Calculated properties

Q: What does SevenNet-l3i5 (machine-learned potential) give for monoclinic GeHf5N8 [Pm]?
A: The G_VRH is 39.55 GPa, the Young's modulus E in the Hill approximation is 106.9 GPa and the isotropic Poisson ratio (VRH) is 0.351.

Q: What does MACE-MPA-0 (machine-learned potential) give for monoclinic V2Nb4C3 [C2/m] (remark: doubtful: the cell is unstable against strain in DFT)?
A: The G_VRH is 77.33 GPa, the Young's modulus E in the Hill approximation is 208.1 GPa, the isotropic Poisson ratio (VRH) is 0.345, the isotropic aggregate VP is 6.768 km/s, the transverse acoustic velocity vT in polycrystalline form is 3.289 km/s and the Debye temperature (elastic) is 466.1 K.

Task: estimate the HSE06@PBE result for trigonal GeBi2Sb2Te7 [P-3m1].
Answer: calculated largest gap near EF 0.425 eV and calculated ε(lowest unoccupied) − ε(highest occupied) 0.425 eV

Q: What does PBE give for monoclinic Mg3CdO4 [Cm]?
A: The shortest interatomic distance d_min is 1.960 Å.

Task: estimate the PBE result for Zr on the In site (Zr_In) in rock-salt InN [Fm-3m] (substituted fraction x = 1/16) (remark: doubtful).
Answer: density of electronic states g(E) within roughly 0.4 eV on either side of the Fermi level 0.060 states/eV per atom

Q: What does PBEsol+D3(BJ) give for a nanosheet of PbFCl-type CaHBr (3-layer)?
A: The E_vac − E_VBM is 6.88 eV.

Task: estimate the PET-OMat-S+D3(BJ) (machine-learned potential) result for a nanosheet of monoclinic MoWS2Se2 [Cm] (2-layer).
Answer: cleavage energy Ecl 0.55 J/m^2

Task: estimate the PBE result for Fe on the Ni site (Fe_Ni) (site 1 of 3) in tetragonal Al7Ni6Ru [P4/mmm] (dopant: Fe, 8.33%).
Answer: lattice parameter along the a axis 2.939 Å, c 20.00 Å, mean distance between the dopant and its 14 nearest neighbours 2.678 Å and relative change in volume per atom -0.099 %

Task: estimate the PBEsol result for the tetragonal WGe2 (1 0 0) surface [I4/mmm] (11.6 Å thick layer).
Answer: calculated band gap 0.00 eV

Q: What does PBE give for Te on the P site (Te_P) in orthorhombic AlInPAs [Pmm2] (substituted fraction x = 1/8) (remark: doubtful: it includes the strain energy of another functional's geometry)?
A: The energy of substitution is 1.22 eV.

Task: estimate the PBEsol result for rhombohedral NiCo [R-3m].
Answer: density of electronic states g(E) within roughly 0.2 eV on either side of the Fermi level 1.085 states/eV per atom, mean Fermi velocity ⟨vF⟩ 3.423 10⁵ m/s, spin polarization near the Fermi level -71.43 % and highest spin magnetic moment among all atomic sites 1.618 μB
As measured, NiCo (alloy, Fm-3m) has an ordered moment of 1.8 μB (for Co, neutron diffuse scattering).

Task: estimate the PBE+D3 result for the hexagonal Si3As3N (0001) surface [P63/m] (9.6 Å thick layer).
Answer: conduction band minimum below the vacuum level 4.09 eV

Task: estimate the PBEsol result for the (010) surface of CoAgCu3 [Imm2] (7.2 Å film).
Answer: density of electronic states g(E) within roughly 0.2 eV on either side of the Fermi level 0.906 states/eV per atom, spin polarization near the Fermi level -67.32 % and highest spin magnetic moment among all atomic sites 1.779 μB

Task: estimate the r2SCAN result for the rhombohedral Sb (11-20) surface (4.4 Å thick layer).
Answer: E_surf 0.28 J/m^2

Task: estimate the SevenNet-l3i5 (machine-learned potential) result for a nanosheet of rhombohedral Hf3S5Te [R3] (1-layer) (remark: doubtful: it includes the strain energy of another functional's geometry).
Answer: ΔEf -1.47 eV atom⁻¹

Task: estimate the PBE0@PBE result for Cs2SnI6 [Fm-3m].
Answer: calculated direct band gap 1.701 eV

Q: What does PBEsol give for the rhombohedral Al3ZnC3 (11-20) surface [R3m] (8.4 Å thick layer)?
A: The mean distance to the closest neighbouring atom is 1.958 Å, the film thickness (nucleus to nucleus) is 6.871 Å and the shortest interatomic distance d_min is 1.920 Å.

Q: What does WC give for monoclinic MgGeO3 [C2/m] (remark: doubtful: it includes the strain energy of another functional's geometry)?
A: The ΔEf is -2.18 eV atom⁻¹.
In the lab, MgGeO3 (phase not stated) shows a formation enthalpy of -1208.3 kJ/mol (298 K).

Task: estimate the PBE result for Nb on the Zr site (Nb_Zr) in orthorhombic ZrBaO3 [Cmmm] (doped with 16.7% niobium and biaxially strained by +1.2% in the (110) plane) (remark: doubtful).
Answer: total magnetization of the cell 0.167 μB and highest spin magnetic moment among all atomic sites 0.050 μB

Q: What does PBE give for Ir on the Pt site (Ir_Pt) (next to 4 Co and 8 Cu) in tetragonal Cu3Pt2Co3 [P-4m2] (dopant: Ir, 25%)?
A: The density of electronic states g(E) within roughly 0.4 eV on either side of the Fermi level is 1.059 states/eV per atom, the spin polarization near the Fermi level is -60.07 %, the total magnetization of the cell is 12.85 μB and the highest spin magnetic moment among all atomic sites is 1.863 μB.

Q: What does PBEsol give for hexagonal ZrN [P63/mmc]?
A: The density of electronic states g(E) within roughly 0.2 eV on either side of the Fermi level is 0.370 states/eV per atom.

Task: estimate the revPBE result for the (010) surface of TiSi [Cmmm] (6.2 Å film).
Answer: density of electronic states g(E) within roughly 0.2 eV on either side of the Fermi level 0.748 states/eV per atom

Task: estimate the r²SCAN+D3(BJ) result for ScHO2 [Cmc21] (remark: doubtful).
Answer: CBM effective mass 1.72 mₑ

Q: What does optB88-vdW give for rhombohedral Hf5C2N3 [R-3m]?
A: The density of electronic states g(E) within roughly 0.4 eV on either side of the Fermi level is 0.236 states/eV per atom.

Task: estimate the PBEsol+D3 result for the neutral Si vacancy (V_Si) in chalcopyrite MgSiP2 [I-42d] (32-atom cell, μi = μi(pure element)) (remark: doubtful: it includes the strain energy of another functional's geometry).
Answer: ΔEf 4.03 eV

Q: What does HSE06 give for a nanosheet of monoclinic BiSbSeTe2 [P2/m] (2-layer)?
A: The calculated band gap is 0.69 eV.

Q: What does PBE give for orthorhombic NiCoSi4 [Imma]?
A: The density of electronic states g(E) within roughly 0.4 eV on either side of the Fermi level is 0.202 states/eV per atom.

Q: What does PET-OMAD-S (machine-learned potential) give for the tetragonal SnSi2CGe2 (1 0 0) surface [I-4m2] (3.7 Å thick layer)?
A: The E_surf is 0.74 J/m^2.

Q: What does r2SCAN give for a neutral H interstitial defect (H_i) in wurtzite AlN [P63mc] (36-atom supercell)?
A: The total magnetization of the cell is 1 μB and the highest spin magnetic moment among all atomic sites is 0.300 μB.

Q: What does LDA give for P on the Si site (P_Si) (site 1 of 2) in trigonal SnSiC2 [P3m1] (substituted fraction x = 1/8) (remark: doubtful: it includes the strain energy of another functional's geometry)?
A: The energy of substitution is 1.95 eV.

Q: What does SevenNet-0 (machine-learned potential) give for the neutral Ge vacancy (V_Ge) (site 2 of 2) in monoclinic Ge3Si3N8 [C2] (28-atom cell, μi = μi(pure element))?
A: The ΔEf is 8.31 eV.

Q: What does PBE give for a neutral Li vacancy in rock-salt LiBr [Fm-3m] (54-atom cell)?
A: The calculated largest gap near EF is 4.924 eV and the calculated ε(lowest unoccupied) − ε(highest occupied) is 0.000 eV.
As measured, undoped LiBr (NaCl structure, Fm-3m) has a band gap of 7.6 eV.